Calculated properties

MnZn in No. 123, parallel magnetic moments | LDA | volume 11.9 A^3/atom; vs experiment: MnZn (Pm-3m): volume = 14.47 Å³/atom (diffraction)
Li3AsO4 in P-43n, +1.5% biaxial strain in the (001) plane | r2SCAN | average electron effective mass 0.58 m_0
FeNi in No. 123, same cell size and shape as FePt | PBEsol | density of states N(E) averaged over approximately E_F ± 0.2 eV 0.872 states/eV per atom | mean Fermi velocity ⟨v_F⟩ 3.890 10⁵ m/s | spin polarization ratio near the Fermi energy -61.22 % | largest local spin magnetic moment μ_spin 2.873 μ_B | magnetocrystalline anisotropy energy (MAE, easy axis positive) 0.037 meV atom⁻¹ | magneto-crystalline anisotropy energy (MAE) per volume (positive values favour an easy axis) 0.440 MJ/m³; vs experiment: unstrained Fe0.5Ni0.5 (alloy, Fm-3m): ordered moment = 2.54 μB (single crystal, for Fe, 300 K, disordered, neutron scattering); unstrained FeNi (L1_0, P4/mmm): magnetic anisotropy constant = 1.3 MJ/m³ (uniaxial Ku, partially ordered, order parameter 0.4)
LiZrPdIn in P4/nmm | vdW-DF | density of states N(E) averaged over approximately E_F ± 0.2 eV 0.394 states/eV per atom
Ge2MgS2Te in No. 164 | MACE-MPA-0 (machine-learned potential) | Voigt–Reuss–Hill shear modulus 29.24 GPa | aggregate Young's modulus Y (VRH) 75.80 GPa | second-order elastic constant C11 97.00 GPa | second-order elastic constant C12 38.84 GPa | second-order elastic constant C13 48.01 GPa | second-order elastic constant C33 94.89 GPa
TiO3 in Cmcm | GFN1-xTB (tight binding) | volume 9.2 A^3/atom
Ir2SnPb7 in No. 8, (001) in-plane biaxial strain of +1.5% | r2SCAN | volume 26.9 A^3/atom
Au6In5 in No. 12, [100] axis strained uniaxially by -1.5% | PBEsol | density of states N(E) averaged over approximately E_F ± 0.4 eV 0.328 states/eV per atom | strain energy 0.935 meV atom⁻¹ | axial stress under uniaxial loading (tensile positive) -1.042 GPa
Pd5AuAgIn5 in Cm, +0.5% biaxial strain in the (100) plane | PBEsol | volume 20.1 A^3/atom
Au6CdPb in Pmm2 | HSE06 | theoretical electronic band gap 0.00 eV
FeB-type manganese monoboride in No. 62, [010] axis strained uniaxially by +0.75% | PET-OMat-S (machine-learned potential) | volume 8.4 A^3/atom; vs experiment: unstrained MnB (Pnma): volume = 8.58 Å³/atom (diffraction)
Sn8Ge3C5 in No. 6 | r2SCAN | mean distance between the carbon site and the 4 closest atoms 2.061 Å
Ag2S3 in No. 166, at 7.5 gigapascals | HSE06+D3(BJ) | theoretical electronic band gap 0.00 eV
CoAuSn in No. 139 | MACE-MPA-0 (machine-learned potential) | wavenumber of the lowest-lying optical phonon at the Brillouin zone centre (negative if imaginary) 57.01 cm^-1
BaIrAlO6 in P-31c | PBEsol | volume 14.2 A^3/atom
Sc3PtMn2 in No. 123 | optB88-vdW+SOC | theoretical electronic band gap 0.00 eV